Formula & Symmetry & Case & Method & Remark & Result & experiment \\
\hline
hafnium oxide & - & (101) slab, film thickness ~9 Å & HSE06@PBE & - & theoretical electronic band gap 6.20 eV & - \\
AuCu3-type ScIn3 & Pm-3m & (111) surface, 7.7 Å film & GGA-PBEsol & - & surface energy γ 0.78 J m-2 & - \\
L12-ordered Au3Cu (1 1 1) surface & - & t_film = 6.9 Å & GGA-PBE & - & workfunction 5.24 eV & - \\
monoclinic Hf3Zr2S9Se & Cm & free-standing 2D crystal, thickness 1 layer & rVV10 & - & formation enthalpy -1.57 eV/atom & - \\
zirconium monogermanide & - & (10-10) slab, ~10 Å thick, outermost Ge replaced by Al & GGA-PBE & - & average distance from each atom to its closest neighbor 2.744 angstrom; distance between the outermost atomic planes 8.980 angstrom; distance from a substituted site to the nearest host atom in the film 2.870 angstrom & - \\
trigonal TiMoN & P3m1 & neutral titanium antisite on the molybdenum site, 27-atom host supercell, chemical potentials taken from the elemental phases & r²SCAN & - & energy of formation -1.83 eV & - \\
KCrP2S7 & C2 & neutral P-on-S antisite (site 3 of 4), 33-atom cell, from the pure elements & GGA-PBEsol & doubtful: it includes the strain energy of another functional's geometry & energy of formation 1.74 eV & - \\
monoclinic Ge2BiSbTe5 (0 1 0) surface & Cm & t_film = 12.1 Å & GGA-PBEsol & - & E_vac − E_CBM 4.11 eV & - \\
monoclinic NbMoS4 & Cm & tantalum dopant on a niobium site, 16.7% Ta doping & PBE+D3(BJ) & doubtful & DOS near E_F (about ±0.4 eV) 0.435 states/eV per atom & - \\
hexagonal Ni2AsI (11-20) surface & P-6m2 & t_film = 3.7 Å & GGA-PBE & - & DOS near E_F (about ±0.2 eV) 1.035 states/eV per atom & - \\
ZrTiSi2 & Pmc21 & - & BLYP & - & theoretical electronic band gap 0.00 eV & - \\
monoclinic Sn4Ge3 (0 0 1) surface & C2/m & t_film = 12.3 Å & r²SCAN & doubtful: it includes the strain energy of another functional's geometry & surface energy γ 0.20 J m-2 & - \\
WRe2S6 & - & free-standing 2D crystal & r²SCAN & - & DOS near E_F (about ±0.4 eV) 0.593 states/eV per atom & - \\
orthorhombic antimony selenide & Pnma & free-standing 2D crystal, thickness 1 layer & PBE+D3 & - & ionization potential (IP) 5.17 eV & Sb2Se3 (orthorhombic, Pbnm setting, Pnma): ionisation energy = 5.13 eV ((100) face, XPS valence band edge and secondary electron cut-off) \\
tetragonal VIr3 & I4/mmm & neutral vanadium antisite on the iridium site (site 1 of 2), supercell of 32 atoms, under iridium-rich conditions & GGA-PBEsol & - & energy of formation 1.37 eV & - \\
cubic Pa4S7O & P-43m & - & MACE-MPA-0 (machine-learned potential) & - & maximum phonon frequency at Γ (simulation cell) 301.3 cm^-1 & - \\